First-principles data

Task: estimate the r2SCAN+rVV10 result for cubic LiSc3Pt4 (Im-3m, no. 229).
Answer: net moment 0.00 μB/atom

Q: What does HSE06 give for double perovskite Ca2FeMoO6?
A: The net moment is 0.40 μB/atom.
When it is measured, the saturation moment per atom is 0.37 μB (monoclinic double perovskite, ceramic, SQUID magnetometry).

Q: What does r²SCAN give for triclinic La4Bi2O9 (P1, no. 1)?
A: The net moment is 0.00 μB/atom.

Task: estimate the r²SCAN result for tetragonal Ba3Ir2Ga (P4/mmm, no. 123) (remark: the magnetic order is undecided).
Answer: net moment 0.05 μB/atom

Q: What does r²SCAN give for monoclinic Bi2O2(SO4) (P21/c, no. 14)?
A: The net moment is 0.00 μB/atom.

Q: What does r2SCAN+U give for wolframite-type NiMoO4?
A: The net moment is 0.00 μB/atom.

Q: What does r2SCAN+rVV10 give for Nd2N (R-3m) (remark: 4f moments left out)?
A: The net moment is 0.23 μB/atom.

Q: What does r2SCAN+rVV10 give for monoclinic KPb4Se5 (C2/m, no. 12)?
A: The net moment is 0.00 μB/atom.

Q: What does r2SCAN+U+rVV10 give for AlMoO3 (P21/m)?
A: The net moment is 0.00 μB/atom.

Q: What does r²SCAN give for NiIrSi (Pnma)?
A: The net moment is 0.00 μB/atom.

Task: estimate the HSE06+D3 result for orthorhombic ZrSnSe3 (Pnma, no. 62).
Answer: net moment 0.00 μB/atom

Q: What does HSEsol give for triclinic Cd7Al8SnSb8Te8 (P1, no. 1)?
A: The net moment is 0.00 μB/atom.

Q: What does r2SCAN+rVV10 give for Ge3AsTe6 (P21/m)?
A: The net moment is 0.00 μB/atom.

Task: estimate the r²SCAN result for monoclinic Gd4N2S3 (C2/m, no. 12).
Answer: net moment 0.00 μB/atom

Task: estimate the HSE06 result for tetragonal Ag2TaNbO6 (P4/mmm, no. 123).
Answer: net moment 0.00 μB/atom

Q: What does r²SCAN give for tetragonal Pd12Au3Sb (P4/mmm, no. 123) (remark: the magnetic order is undecided)?
A: The net moment is 0.07 μB/atom.